filled skutterudite LaFe4P12: theory against experiment

Lattice constant a
- calculated, LDA: 7.712 Å
- calculated, GGA-PBE: 7.826 Å
- calculated, GGA-PBEsol: 7.743 Å
- experiment: 7.832 Å (filled skutterudite)
- experiment: 7.834 Å (single crystal, 300 K, synchrotron X-ray azimuthal scan)
- experiment: 7.831 Å (powder X-ray diffraction)

Bulk modulus
- calculated, r²SCAN: 164 GPa
- experiment: 150 GPa (powder, high-pressure synchrotron XRD)

Debye temperature
- calculated, r²SCAN: 686 K
- experiment: 670 K (polycrystal, calorimetric, relaxation calorimetry)

Volume
- calculated, PET-OMat-S (machine-learned potential): 14.06 Å³/atom
- calculated, PET-OMAD-S (machine-learned potential): 13.7 Å³/atom
- calculated, LDA: 13.49 Å³/atom
- calculated, MACE-MPA-0 (machine-learned potential): 14.09 Å³/atom
- calculated, GGA-PBE: 14.1 Å³/atom
- calculated, r²SCAN: 13.98 Å³/atom
- calculated, MS2: 13.87 Å³/atom
- calculated, GGA-PBEsol: 13.64 Å³/atom
- experiment: 14.13 Å³/atom (diffraction)

Band gap
- calculated, LDA: 0.00 eV
- calculated, rev-vdW-DF2: 0.00 eV
- calculated, WC: 0.00 eV
- calculated, r²SCAN: 0.00 eV
- calculated, optB86b-vdW: 0.00 eV
- calculated, vdW-DF2: 0.00 eV
- calculated, MS2: 0.00 eV
- calculated, GGA-PBE: 0.00 eV
- calculated, GGA-PBEsol: 0.00 eV
- calculated, PW91: 0.00 eV
- calculated, TPSS: 0.00 eV
- calculated, RPBE: 0.00 eV
- experiment: 0 eV (LaFe4P12 type, a metal, no gap)

Density
- calculated, GGA-PBEsol: 5.251 g/cm³
- calculated, GGA-PBE: 5.08 g/cm³
- calculated, r²SCAN: 5.13 g/cm³
- calculated, LDA: 5.314 g/cm³
- experiment: 5.08 g/cm³ (X-ray density, X-ray diffraction)